Simulation summary

According to PET-OMat-S (machine-learned potential), Sc2V2GeSi (P4mm) (+1% axial strain in the [100] direction) has an atomic volume of 16.9 Å3/atom. At the SevenNet-0+D3(BJ) (machine-learned potential) level, Mo2SSeTe2 (P3m1) ((0001) biaxial strain, ε = -1.5%) shows an atomic volume of 21.1 Å3/atom. According to PBE+D3(BJ), Ga4Se3S (P3m1) has an atomic volume of 23.8 Å3/atom. In experiments on BAs (F-43m), the volume is 13.63 Å³/atom (diffraction). At the GFN1-xTB (tight binding) level, BAs (P63/mmc) shows an atomic volume of 17.1 Å3/atom. At the GGA-PBEsol level, ZrHfO4 (I-4m2) (-1.5% biaxial strain in the (001) plane) shows an atomic volume of 13.8 Å3/atom. According to r2SCAN+rVV10, Pb2SiGeN4 (P3m1) ((0001) biaxial strain, ε = -1%) has an atomic volume of 15.5 Å3/atom. At the PET-OMAD-S (machine-learned potential) level, YGa3Al2N6 (Cm) shows an atomic volume of 12.0 Å3/atom. At the Stillinger-Weber (force field) level, Zn5S3Te2 (C2) (+1% axial strain in the [010] direction) shows an atomic volume of 23.4 Å3/atom. At the GGA-PBE level, MnFe2 (Fmmm) ((001) biaxial strain, ε = -3%) shows an atomic volume of 10.8 Å3/atom. At the r²SCAN level, LaIr3Si2 (P6/mmm) shows an atomic volume of 16.8 Å3/atom. In experiments on unstrained Ir2ZnB2 (I4/mmm), the volume is 11.08 Å³/atom (diffraction). At the WC level, Ir2ZnB2 (I4/mmm) ((001) biaxial strain, ε = -2.4%) shows an atomic volume of 10.8 Å3/atom. At the PBE+D3(BJ) level, W4Se7Te (Cm) (+1.6% axial strain in the [010] direction) shows an atomic volume of 20.7 Å3/atom. According to GGA-PBEsol, Ba3B2As4 (P212121) ((010) biaxial strain, ε = +2%) has an atomic volume of 30.9 Å3/atom. At the vdW-DF-cx level, SnHgS2 (P4mm) shows an atomic volume of 24.1 Å3/atom. At the PBE+D3(BJ) level, WReS2Se2 (R3m) shows an atomic volume of 18.3 Å3/atom. When PbTiO3 (P4mm) is measured, the volume is 12.66 Å³/atom (90 K, diffraction). At the GGA-PBEsol level, cubic PbTiO3 (Pm-3m) (input space group Pmmm, No. 47) shows an atomic volume of 12.1 Å3/atom.